First-principles data

We ran r2SCAN meta-GGA on Cu₂HgPbS₂Te₂ [Fmm2] (on the lattice of Cu2HgGeS2Te2) and found that its density of electronic states g(E) within roughly 0.2 eV on either side of the Fermi level is 0.172 states/eV per atom.
We ran GGA-PBEsol on galena (lead(II) sulfide) [Fm3̄m] (+1% biaxial strain in the (110) plane, other dimensions held) (remark: without LO-TO splitting) and found that its highest optical phonon frequency at Γ is 63 cm⁻¹. Experiment gives unstrained PbS (Fm-3m) a highest zone-centre phonon of 65 cm⁻¹ (at 300 K).